DFT results

tetragonal BaSn2S3 (I4/mmm) by PBEsol => lowest optical phonon at the zone centre (negative if imaginary) -91.18 cm⁻¹, onset of strong absorption (10 per μm) 1.216 eV, reflectance at 589 nm 44.44 %, refractive index at 589 nm 3.943, extinction coefficient at 589 nm 1.988, refractive index at 193 nm 1.578
orthorhombic Ta2WSi6 (C222) by rev-vdW-DF2 => density of states within about 0.2 eV of the Fermi level 0.271 states/eV per atom
monoclinic Rb2InScS4 (P2/m) by r2SCAN+D3(BJ)-ATM => lowest optical phonon at the zone centre (negative if imaginary) 63.06 cm⁻¹, mean electronic relative permittivity 5.173, long-wavelength refractive index (mean over directions) 2.274
cubic Mg6ZrTe8 (Fm-3m) by PET-OMAD-S+D3(BJ) (machine-learned potential) => longitudinal speed of sound in a polycrystal 3.997 km/s, transverse speed of sound in a polycrystal 2.292 km/s, elastic Debye temperature 257.3 K
trigonal In2AlP2As (P3m1), -4.5% biaxial strain in the (0001) plane by GFN1-xTB (tight binding) => volume 23.3 Å³/atom
Mg2CdNd (Fm-3m) by PBEsol+U (remark: doubtful: the run may have ended in a false, metastable or unconverged electronic or spin state) => net moment 1.01 μB/atom
cubic Ba2AlTaO6 (Fm-3m) by SevenNet-l3i5 (machine-learned potential) => energy of formation -2.99 eV/atom
monoclinic MgBe3O4 (Cm) by r2SCAN => computed band gap 6.47 eV
monoclinic YIn2GaN4 (Pm) by r2SCAN => energy of formation -0.59 eV/atom
tetragonal Ta4Pd (I4/mmm) by EAM (force field) => bulk modulus 188 GPa
CoB (Pnma) by r2SCAN => density 7.666 g/cm³, mean distance to the nearest neighbour 1.950 Å, lattice constant a 5.113 Å, lattice constant b 3.045 Å, lattice constant c 3.882 Å, mean distance from the Co site to its 7 nearest neighbours 2.094 Å; vs expt.: density 7.32 g/cm³ (theoretical density), a = 5.243, b = 3.037, c = 3.948 Å (diffraction, on the paper's own axes)
cubic K2YO6Cl (Fm-3m) by SCAN+rVV10 (remark: doubtful) => hole mass (harmonic mean over directions) 1.905 m_e
AuSiAs (R3m) by PET-OMAD-S (machine-learned potential) => energy of formation 0.00 eV/atom
rhombohedral Sc2AlGaN4 (R3m) by PBEsol => elastic constant C13 95.66 GPa, elastic constant C33 485.8 GPa, elastic constant C44 123.9 GPa, Poisson's ratio (Hill average) 0.238, longitudinal speed of sound in a polycrystal 9.090 km/s, transverse speed of sound in a polycrystal 5.329 km/s
orthorhombic HgF2 (Pnma), +3% uniaxial strain along [100] by DD-r2SCANH => computed smallest direct gap 3.970 eV
tetragonal Al2PAs (P-4m2), -2.4% uniaxial strain along [001] by PET-MAD-S 1.6 (machine-learned potential) => volume 21.5 Å³/atom
monoclinic Si2S3O (C2) by PBEsol => static permittivity 7.0
rhombohedral MgGa2 (R-3m) by SevenNet-0 (machine-learned potential) (remark: without LO-TO splitting) => top optical phonon 222 cm-1
Li2InGaSe4 (I-4) by r2SCAN+D3(BJ) => lowest optical phonon at the zone centre (negative if imaginary) 68.34 cm⁻¹, mean electronic relative permittivity 5.371, long-wavelength refractive index (mean over directions) 2.317, birefringence (extraordinary less ordinary index) 0.077
rhombohedral Sc4Ir2Au (R-3m) by HISS => computed band gap 0.00 eV
tetragonal YNiP2 (I-4m2) by PBEsol => elastic constant C13 85.25 GPa, elastic constant C33 227.7 GPa, elastic constant C44 103.5 GPa, Poisson's ratio (Hill average) 0.236, longitudinal speed of sound in a polycrystal 6.786 km/s, transverse speed of sound in a polycrystal 3.990 km/s
monoclinic K2CN2 (C2/m) by HSE06 => mean distance from the K site to its 6 nearest neighbours 2.899 Å
orthorhombic BeZn3SeTe3 (Amm2) by DD-RSH-CAM => computed band gap 2.44 eV
rhombohedral Ba3Lu4O9 (R3) by r2SCAN => lattice constant a 5.999 Å, lattice constant c 24.86 Å, density 8.072 g/cm³, mean distance to the nearest neighbour 2.270 Å, shortest distance from O to its first shell of neighbours 2.161 Å, longest distance from O to its first shell of neighbours 2.355 Å; vs expt.: a = 6.03, c = 24.753 Å (diffraction)